When hexagonal CdTe is calculated with HSE06, the calculated Eg is 1.47 eV. Experiment gives CdTe (P63mc) a band gap of 1.47 eV (film, UV-Vis absorption).
When hexagonal MoSeTe (space group P63mc) is calculated with PBE0@PBE, the calculated Eg is 1.69 eV.
When monoclinic Sn2Ge2SeS2Te (space group Pm) is calculated with TASK, the calculated Eg is 0.73 eV.
When anatase (TiO2) is calculated with PBEsol, the calculated Eg is 2.10 eV. In the lab, it shows a band gap of 3.2 eV (anatase).